rhombohedral CdInAlO4 (space group R3m) (+2.25% shear strain between [11-20] and [0001]) was studied in PBE, where its strain energy equals 0.552 meV/atom and its τ equals 0.642 GPa.
indium antimonide-IV (space group Cmcm) (+0.8% uniaxial strain along [001]) was studied in MACE-MPA-0 (machine-learned potential) (remark: doubtful: it relaxed to a cell whose proportions differ from the given one's by over 8%), where its average volume per atom equals 29.5 A^3/atom. Measurements on unstrained InSb (F-43m) find a volume of 33.85 Å³/atom (diffraction).
Within PET-MAD-S 1.6 (machine-learned potential), rhombohedral Ga7Te10 (space group R32) (+1% biaxial strain in the (0001) plane) is found to have a strain energy of 0.690 meV/atom and a half-trace of the in-plane stress tensor (compression negative) of 0.327 GPa.
LuCo9Ge2 (space group I41/amd) was studied in PBE, where its formation energy equals -0.16 eV atom⁻¹.
Within r2SCAN, tetragonal Ge2HfSnO6 (space group I4mm) (at 6 GPa) is found to have a directionally averaged hole effective mass (harmonic mean) of 0.973 m0.
rhombohedral calcium titanate (space group R3m) was studied in PBE, where its wavenumber of the lowest-lying optical phonon at the Brillouin zone centre (negative if imaginary) equals 52.56 cm^-1.
tetragonal Eu2STe (space group P4/mmm) was studied in PBE+U, where its maximum local spin moment equals 6.734 Bohr magnetons.
Within PBE, WTa2 (space group P-3m1) is found to have a wavenumber of the lowest-lying optical phonon at the Brillouin zone centre (negative if imaginary) of 115.8 cm^-1.
InGaZnO4 (space group R3m) (+2% biaxial strain in the (0001) plane) was studied in PET-OMAD-S (machine-learned potential), where its strain energy equals 7.114 meV/atom and its half-trace of the in-plane stress tensor (compression negative) equals 4.741 GPa.
cubic Sc3BSn (space group Pm-3m) (+1% uniaxial strain along [111]) was studied in PET-OMat-S (machine-learned potential), where its wavenumber of the lowest-lying optical phonon at the Brillouin zone centre (negative if imaginary) equals 123.6 cm^-1.
tetragonal Ga3AsSb2 (space group I-4m2) was studied in PET-OMAD-S (machine-learned potential), where its average volume per atom equals 26.5 A^3/atom.
rock-salt hafnium carbide (-3% uniaxial strain along [001]) was studied in optB88-vdW, where its average DOS within approximately ±0.2 eV of the Fermi level equals 0.136 states/eV per atom, its strain energy equals 18.90 meV/atom and its uniaxial stress σ (positive in tension) equals -16.66 GPa.
Within r2SCAN, MgCdNiF6 (space group P-31c) is found to have a magnetic moment of 0.22 μB/atom.
Within PBE, cubic Ga3BIn (space group Pm-3m) is found to have a density ρ of 6.038 g/cm³, a mean distance to the closest neighbouring atom of 2.445 Å, a lattice parameter a of 4.516 Å and a mean distance d_avg of the 2 nearest atoms from the Ga site of 2.258 Å.
Within PBE, cubic WFe2Al (space group Fm-3m) (remark: not the ground state) is found to have an average volume per atom of 12.5 A^3/atom.
Within r2SCAN, cubic MgEu (space group Pm-3m) (-3% uniaxial strain along [001], other dimensions held) is found to have a magnetic moment of 3.63 μB/atom.
Cu3Au-type Nb3Si was studied in PBEsol (remark: without LO-TO splitting), where its maximum zone-center phonon frequency (no LO-TO splitting) equals 286 cm^-1.
Li2NbSbO6 (space group R3) (on the lattice of Li2NbBiO6) was studied in HSE06@PBE, where its theoretical band gap E_g equals 4.60 eV.
orthorhombic SnGe (space group Imm2) (+1.2% uniaxial strain along [010]) was studied in r2SCAN, where its longest Sn bond length in the first coordination shell equals 2.789 Å and its average Poisson strain equals -0.279 %.
tellurium-I (-0.75% uniaxial strain along [11-20]) was studied in PBEsol (remark: without LO-TO splitting), where its maximum zone-center phonon frequency (no LO-TO splitting) equals 125 cm^-1. Experiment gives unstrained Te (trigonal, P3121) a highest zone-centre phonon of 140 cm⁻¹ (300 K, Raman scattering).
Within B3LYP, orthorhombic Pb2HfTiO6 (space group Amm2) is found to have a theoretical band gap E_g of 3.89 eV.
Bi4S3Te3 (space group Immm) was studied in MACE-MPA-0 (machine-learned potential), where its average volume per atom equals 30.3 A^3/atom.
Within LDA, cubic La2RuScO6 (space group Fm-3m) is found to have an average volume per atom of 12.2 A^3/atom.
rhombohedral TaMnB4 (space group R3m) (+2% biaxial strain in the (0001) plane, other dimensions held) was studied in PBEsol, where its magnetic moment equals 0.23 μB/atom.
Within PBEsol, a 2D form of lead(II) oxide is found to have a directionally averaged hole effective mass (harmonic mean) of 1.371 m0.
Pb2SiGeN4 (space group P3m1) (-1% biaxial strain in the (0001) plane) was studied in HSE06@PBE, where its theoretical E_g^dir equals 2.124 eV.
orthorhombic BaPbZr2O6 (space group Pmm2) (+1% uniaxial strain along [001]) was studied in PBE, where its theoretical E_g^dir equals 3.510 eV.
Within r2SCAN, Cd3HgTe4 (space group P3m1) is found to have a wavenumber of the lowest-lying optical phonon at the Brillouin zone centre (negative if imaginary) of 19.78 cm^-1.
Na3Ba2VO6 (space group Fddd) was studied in r2SCAN, where its maximum local spin moment equals 0.000 Bohr magnetons.
monoclinic InGaSe3 (space group Cm) was studied in PBE, where its m_e* equals 0.18 m0.
Within PBE, ScGaAl2N4 (space group P-42m) (-1.6% biaxial strain in the (001) plane) is found to have a strain energy of 4.156 meV/atom and a half-trace of the in-plane stress tensor (compression negative) of -3.434 GPa.
Within GFN1-xTB (tight binding), MnP-type NiSi (space group Pnma) (+1.12% shear strain between [100] and [010]) (remark: doubtful: it relaxed to a cell whose proportions differ from the given one's by over 8%) is found to have a strain energy of 0.174 meV/atom and a τ of 0.416 GPa.